Li2MoO3(TeO3) (P21/c): calculated and measured properties

### Volume
| source | value | notes |
|---|---|---|
| r2SCAN+D3 | 11.94 Å³/atom | calculated |
| DFT (PBEsol) | 12.01 Å³/atom | calculated |
| DFT-LDA | 11.37 Å³/atom | calculated |
| B3LYP | 12.77 Å³/atom | calculated |
| DFT (PBE) | 12.72 Å³/atom | calculated |
| r2SCAN+rVV10 | 11.95 Å³/atom | calculated |
| r2SCAN meta-GGA | 12.22 Å³/atom | calculated |
| PBE0 | 12.27 Å³/atom | calculated |
| revPBE+D3 | 12.03 Å³/atom | calculated |
| PBE+D3 | 12.09 Å³/atom | calculated |
| rVV10 | 12.44 Å³/atom | calculated |
| BEEF-vdW | 12.92 Å³/atom | calculated |
| HSE06 hybrid DFT | 12.24 Å³/atom | calculated |
| optB88-vdW | 12.27 Å³/atom | calculated |
| expt. | 12.17 Å³/atom | 293 K, diffraction |

### Density
| source | value | notes |
|---|---|---|
| r2SCAN meta-GGA | 4.53 g/cm³ | calculated |
| expt. | 4.548 g/cm³ | X-ray density, X-ray structure determination |